DFT results

According to r2SCAN+U, Pb2CoTeO6 [R-3] has a volume of 12.9 Å³/atom. In experiments on Pb2CoTeO6 (Fm-3m), the volume is 12.82 Å³/atom (diffraction).
According to r2SCAN+rVV10, LiC6Br [P-6] has a volume of 13.8 Å³/atom.
At the r2SCAN+rVV10 level, OsWO2Cl6 [Pc] shows a volume of 21.3 Å³/atom.
At the r2SCAN+rVV10 level, LiPbBr3 (lithium lead bromide) [R-3] shows a volume of 29.6 Å³/atom.
At the r2SCAN+U+rVV10 level, Mn2Ge3O8 [P63/mmc] shows a volume of 10.8 Å³/atom.
According to r2SCAN, NaBiGa2O6 (sodium bismuth gallium oxide) [R3] has a volume of 11.3 Å³/atom.
According to PBE, Sn(SeO3)2 [P21/c] has a volume of 16.1 Å³/atom.
According to r2SCANh, chalcopyrite copper iron sulfide has a volume of 18.2 Å³/atom. In the lab, it shows a volume of 18.22 Å³/atom (diffraction).
According to r2SCAN+rVV10, SnBiAsTe [R3m] has a volume of 29.4 Å³/atom.
At the r2SCAN level, Cu3Mn3Ta2O12 (copper manganese tantalum oxide) [Cm] shows a volume of 10.4 Å³/atom.
At the r2SCAN+rVV10 level, triazine-based graphitic carbon nitride [P-6m2] shows a volume of 8.7 Å³/atom.
According to r2SCAN+U, Cs2CeHgI6 (cesium cerium mercury iodide) [Fm-3m] has a volume of 50.2 Å³/atom.
At the r2SCAN+rVV10 level, Na4CrSe2Br3 [P63/mmc] shows a volume of 23.0 Å³/atom.
According to PBE, K2LiAlF6 [R-3m] has a volume of 13.2 Å³/atom. In experiments on it, the volume is 12.56 Å³/atom (diffraction).
According to PBE, Tm3NiGe3 (thulium nickel germanide) [C2/c] has a volume of 20.6 Å³/atom.
According to r2SCAN, CaBiO2Br [I4mm] has a volume of 19.8 Å³/atom.